MnB2O4 [Pbcn]; r2SCAN+U; shear elastic modulus 32 GPa; tensile modulus 83 GPa
ordered MgTe0.75S0.25 [Pmm2], Ge_S defect; the study of a defect (r2SCAN+rVV10, against HSE06's band edges); defect formation energy for a midgap Fermi level, minimized over the allowed atomic chemical potentials 1.91 eV; E_form (lowest-energy defect site, midgap EF, growth conditions favouring the defect) 1.91 eV
Sr2CoReO6 [I4/m], neutral v_O defect, oxygen chemical potential at its upper limit; r2SCAN; ΔEf 4.6 eV
MnFeGe [P-3m1]; r2SCAN; ρ 7.74 g/cm^3; energy relative to the most stable decomposition products 97 meV atom⁻¹; cohesive energy per atom 3.98 eV atom⁻¹; Fermi-level density of states 0.57 per eV per atom
CuPtS2 [C2/m]; r2SCAN; ρ 7.55 g/cm^3; energy relative to the most stable decomposition products 159 meV atom⁻¹; cohesive energy per atom 4.13 eV atom⁻¹
Ag8Cd16PtAl7O32 [Cm]; r2SCAN; calculated band gap 0.0 eV
TiNbC2 [R-3m], dilute Hf impurity; r2SCAN; solution energy of Hf -1.97 eV; solution enthalpy ΔH_sol of Hf at the solid solubility limit 0.23 eV; volume change per Hf solute atom 4.8 Å3
ScTiN2 [I41/amd]; r2SCAN; mean atomic volume 10 Å^3/atom
CaNi2Zn3 [P6/mmm]; r2SCAN; ρ 6.36 g/cm^3; energy relative to the most stable decomposition products -37 meV atom⁻¹; cohesive energy per atom 2.93 eV atom⁻¹; Fermi-level density of states 0.51 per eV per atom
CaBi4O9 [P2/c]; r2SCAN; shear elastic modulus 42 GPa; tensile modulus 108 GPa
Hf3Co8Ga [R3m], (0001) surface; r2SCAN (remark: on the Ga side of (0001), next to Co and Hf); adsorption energy ΔE_ads of H2O dissociated into neighboring fragments, calculated with r2SCAN -1.32 eV
Zr6O [P-31m]; PBEsol; net spin moment 0.0 μB per atom
FeIrO4 [I41md]; r2SCAN+rVV10; K0 229 GPa
NiRh3(20-21) [P63/mmc]; r2SCAN; work function φ 4.9 eV
Ti3MoIr2(010) [Cmmm]; r2SCAN; work function φ 4.4 eV
LuPt [Pnma], (100) surface; r2SCAN; work function φ 2.7 eV
CsMo2TcS3 [P21/m], (100) surface; BEEF-vdW, on RPBE's structures (remark: relaxed again to a volume 11% larger than its try's); H adsorption energy (BEEF-vdW) 0.26 eV; S adsorption energy (BEEF-vdW) 0.07 eV; hydrogen adsorption energy minus sulfur adsorption energy with the BEEF-vdW functional 0.19 eV
La3InN(132) [Cmcm]; r2SCAN; work function φ 2.5 eV
β-ZnP2 [P21/c]; r2SCAN+rVV10; shear elastic modulus 47 GPa; tensile modulus 117 GPa; vs measured: ZnP2 (P43212): shear modulus 39.3 GPa (by ultrasound, on a single crystal)
Mn2Fe3Al4 [P-3m1]; r2SCAN, harmonic; frequency of the lowest-lying optic mode at the Brillouin-zone centre (r²SCAN, imaginary taken as negative) 81 cm⁻¹; max. phonon frequency at q = 0 (r2SCAN, without NAC) 378 cm⁻¹; DFT (r2SCAN) frequency of the lowest-lying period-doubling lattice mode (imaginary taken as negative) -21 cm⁻¹; frequency of the most unstable phonon mode from r2SCAN (negative, or 0 if all modes are stable) -21 cm⁻¹; maximum phonon energy ħω_max (r²SCAN) 395 cm⁻¹
Li2ZrI6 [P-31m]; HSE06; calculated band gap 2.6 eV
MgZn2Se3 [Cc]; r2SCAN+rVV10; shallow-donor binding energy in the hydrogenic effective-mass approximation 33.3 meV; hydrogenic donor radius 25.8 Å; static permittivity εs in the screened Coulomb potential of a point charge 8.3
Mn3Co4Ga [I4/mmm]; r2SCAN (remark: 31% if the elements aren't told apart); Wulff area ratio A_{hkl}/A_total for the dominant form 20 %
Li7W5O16 [P-1]; r2SCAN+U; K0 83 GPa